{"formula": "tetragonal BaCaHfZrO₆", "sg": "I4̄", "case": "+0.5% (100) biaxial strain", "xc": "PBE0@PBE", "theoretical lowest direct band-gap energy E_dir [eV]": 6.378}
{"formula": "arsenic trisulfide", "case": "free-standing 2D crystal, uniaxial strain ε_yy = +1%, y in-plane and ⊥ shortest lattice vector", "xc": "PET-MAD-S 1.6 (machine-learned potential)", "remark": "doubtful: it relaxed to a cell whose proportions differ from the given one's by over 8%", "strain energy E_s [meV atom⁻¹]": 0.413, "in-plane uniaxial stress (+ tensile, − compressive) [N/m]": 0.229}
{"formula": "orthorhombic ZrTi₂Si₂Ge", "sg": "Cmmm", "case": "under uniaxial strain of +1.5% in the [100] direction", "xc": "rev-vdW-DF2", "electronic density of states near the Fermi level (within about 0.2 eV) [states/eV per atom]": 0.562, "strain energy E_s [meV atom⁻¹]": 1.667, "σ (uniaxial, tension positive) [GPa]": 2.202}
{"formula": "tetragonal calcium metatantalate", "sg": "P4₂/mnm", "xc": "DFT-PBE", "orientationally averaged effective hole mass (harmonic average) [m0]": 2.649}
{"formula": "rhombohedral InAl₃O₆", "sg": "R3", "case": "+1.5% (112̄0) biaxial strain", "xc": "DFT-PBEsol", "volume per atom [Å³/atom]": 9.7}
{"formula": "Pb2FeV2O8", "sg": "P21/m", "xc": "PBE+U", "magnetization M [μB per atom]": 0.00}
{"formula": "α-cristobalite silica", "sg": "P4₁2₁2", "case": "+2.4% (001) biaxial strain", "xc": "Vashishta (force field)", "volume per atom [Å³/atom]": 14.0, "lab value": "unstrained SiO2 (P41212): volume = 14.11 Å³/atom (10 K, diffraction)"}
{"formula": "monoclinic NiCuAl₂", "sg": "Cm", "case": "at the lattice parameters of AgCuAl₂", "xc": "DFT-PBE", "electronic density of states near the Fermi level (within about 0.2 eV) [states/eV per atom]": 0.343, "⟨v_F⟩ [10⁵ m/s]": 6.619, "orientationally averaged unscreened plasma frequency [eV]": 5.656, "⟨ρλ⟩ (orientational average) [10⁻¹⁶ Ω m²]": 12.27}
{"formula": "pre-perovskite lead titanate", "case": "-1.5% (001) biaxial strain", "xc": "DFT-PBE", "strain perpendicular to the (001) plane [%]": 0.788}
{"formula": "orthorhombic Fe₇Pt₈Ni", "sg": "Cmmm", "case": "under 8 GPa pressure", "xc": "DFT-PBEsol", "electronic density of states near the Fermi level (within about 0.4 eV) [states/eV per atom]": 0.885, "near-E_F spin polarization [%]": -26.80, "highest spin moment of any atom [μ_B]": 2.842}
{"formula": "tetragonal MnFeAs", "sg": "P4/nmm", "case": "under uniaxial strain of -1.5% in the [110] direction", "xc": "DFT-PBE", "volume per atom [Å³/atom]": 13.4, "lab value": "unstrained MnFeAs (P4/nmm): volume = 14.00 Å³/atom (diffraction)"}
{"formula": "CdZnO2", "sg": "R3m", "xc": "DFT-r2SCAN", "D_calc [g/cm³]": 6.272, "mean nearest-neighbor separation [Å]": 2.036, "length of lattice vector a [Å]": 3.362, "lattice parameter c [Å]": 34.04, "average of the 4 shortest interatomic distances from the Cd site [Å]": 2.166}